| crystal | symmetry | system | method | remark | result | measured |
|---|---|---|---|---|---|---|
| Ge$_3$H | - | sheet | DFT-r2SCAN | - | electron affinity 3.80 eV | - |
| WSSe | - | sheet | DFT-HSE06 | doubtful | electron affinity 3.93 eV | - |
| cubic PbHg$_3$Na$_4$Li$_8$ | Pm$\bar{3}$m | - | DFT-r2SCAN | doubtful | E$_{mix}$ (ref. Li$_2$NaPb and Li$_2$NaHg, both Fm$\bar{3}$m) 8.651 meV per atom | - |
| CdTe | - | - | PET-OMAD-S (machine-learned potential) | - | atomic volume 34.3 Å3/atom | volume = 34.01 Å³/atom (diffraction) |
| monoclinic Sn$_3$HfSe$_8$ | P2/m | - | DFT-r2SCAN | doubtful: the gap is so narrow that the bands may be crossed or inverted | calculated smallest direct gap 0.684 eV | - |
| rhombohedral Nb$_2$LiNaO$_6$ | R3 | neutral lithium interstitial ($\mathrm{Li_{i}}$), simulation box of 40 atoms | DFT-PBE | - | max. displacement of host atoms 0.398 angstrom | - |
| MoTe$_2$ | - | arsenic at the tellurium position ($\mathrm{As_{Te}}$) in a sheet, 7.14% As doping | DFT-r2SCAN | doubtful | work function 5.07 eV | - |
| orthorhombic Ga$_2$Zr(010) slab | Cmmm | d$_{slab}$ = 13.0 Å | DFT (LDA) | - | average DOS within approximately ±0.2 eV of the Fermi level 0.359 states/eV per atom | - |